Band gap: calculated and measured

### GdScS3 (Pnma)
| source | value | notes |
|---|---|---|
| hybrid DFT (HSE06) | 2.80 eV | calculated |
| DFT (r2SCAN) | 2.09 eV | calculated |
| DFT (LDA) | 1.06 eV | calculated |
| DFT (PBE) | 1.24 eV | calculated |
| PBE0 | 3.52 eV | calculated |
| expt. | 2.1 eV | optical band gap |

### YLF (LiYF4)
| source | value | notes |
|---|---|---|
| GW (G0W0@r²SCAN) | 12.51 eV | calculated |
| DFT (r2SCAN) | 8.92 eV | calculated |
| DFT (PBEsol) | 7.99 eV | calculated |
| DFT (LDA) | 7.82 eV | calculated |
| G0W0@HSE06, on the r²SCAN structure | 13.10 eV | calculated |
| expt. | 10.3 eV | scheelite, single crystal |

### foordite SnNb2O6
| source | value | notes |
|---|---|---|
| DFT (PBEsol) | 1.72 eV | calculated |
| DFT (PBE) | 1.91 eV | calculated |
| AM05 | 1.77 eV | calculated |
| hybrid DFT (HSE06) | 2.50 eV | calculated |
| GW (G0W0@HSE06) | 3.36 eV | calculated |
| expt. | 2.3 eV | optical gap, powder, diffuse reflectance |
| expt. | 2.4 eV | - |

### 2H-WS2
| source | value | notes |
|---|---|---|
| GW (G0W0@PBE) | 1.47 eV | calculated |
| DFT (LDA) | 0.92 eV | calculated |
| hybrid DFT (HSE06) | 1.57 eV | calculated |
| GW (G0W0@r²SCAN) | 1.56 eV | calculated |
| GW (G0W0@LDA) | 1.46 eV | calculated |
| expt. | 1.4 eV | layered van der Waals crystal, 300 K, ionic liquid-gated ambipolar transistor transfer curves |
| expt. | 1.35 eV | indirect, bulk |
| expt. | 1.3 eV | approximate |

### Sb2Te3 (R-3m)
| source | value | notes |
|---|---|---|
| DFT (PBE) | 0.00 eV | calculated |
| vdW-DF2 | 0.16 eV | calculated |
| vdW-DF-cx | 0.00 eV | calculated |
| DFT (LDA) | 0.00 eV | calculated |
| rSCAN | 0.00 eV | calculated |
| expt. | 0.28 eV | - |
| expt. | 0.3 eV | 300 K |

### YPO4 (I41/amd)
| source | value | notes |
|---|---|---|
| DFT (PBEsol) | 0.00 eV | calculated |
| hybrid DFT (HSE06) | 0.00 eV | calculated |
| DFT (r2SCAN) | 0.00 eV | calculated |
| LDA+U | 0.00 eV | calculated |
| LDA (VWN) | 0.00 eV | calculated |
| expt. | 8.55 eV | optical gap, powder, 7 K, exciton peak in VUV luminescence excitation spectrum |
| expt. | 8.1 eV | - |

### YbCoIn5 (P4/mmm)
| source | value | notes |
|---|---|---|
| DFT (r2SCAN) | 0.00 eV | calculated |
| expt. | 0 eV | a metal, no gap |

### X2 phase Y2SiO5
| source | value | notes |
|---|---|---|
| DFT (PBEsol) | 4.83 eV | calculated |
| DFT (PBE) | 4.83 eV | calculated |
| PBE0 | 7.21 eV | calculated |
| GW (G0W0@r²SCAN) | 7.31 eV | calculated |
| hybrid DFT (HSE06) | 6.51 eV | calculated |
| expt. | 6.69 eV | optical gap, 8 K |

### MnV2O6 (C2/m)
| source | value | notes |
|---|---|---|
| DFT (LDA) | 0.23 eV | calculated |
| DFT (PBEsol) | 0.37 eV | calculated |
| r²SCAN+U | 1.63 eV | calculated |
| DFT (PBE) | 0.74 eV | calculated |
| hybrid DFT (HSE06) | 2.57 eV | calculated |
| expt. | 1.31 eV | powder, diffuse reflectance |

### Cd4GeSe6 (Cc)
| source | value | notes |
|---|---|---|
| DFT (r2SCAN) | 1.22 eV | calculated |
| r²SCAN+rVV10 | 1.18 eV | calculated |
| hybrid DFT (HSE06) | 1.66 eV | calculated |
| G0W0 with spin-orbit coupling | 1.87 eV | calculated |
| DD-r²SCANH with spin-orbit coupling | 1.92 eV | calculated |
| expt. | 1.77 eV | single crystal, direct, photocurrent quantum yield spectra |

### ThPb3 (Pm-3m)
| source | value | notes |
|---|---|---|
| DFT (PBEsol) | 0.00 eV | calculated |
| DFT (PBE) | 0.00 eV | calculated |
| AM05+SOC | 0.00 eV | calculated |
| DFT (r2SCAN) | 0.00 eV | calculated |
| r²SCAN+rVV10 | 0.00 eV | calculated |
| expt. | 0 eV | AuCu3 type, a metal, no gap |

### MoRh2 (P63/mmc)
| source | value | notes |
|---|---|---|
| DFT (r2SCAN) | 0.00 eV | calculated |
| hybrid DFT (HSE06) | 0.00 eV | calculated |
| DFT (LDA) | 0.00 eV | calculated |
| DFT (PBEsol) | 0.00 eV | calculated |
| r²SCAN+rVV10 | 0.00 eV | calculated |
| expt. | 0 eV | ε, hexagonal, a metal, no gap |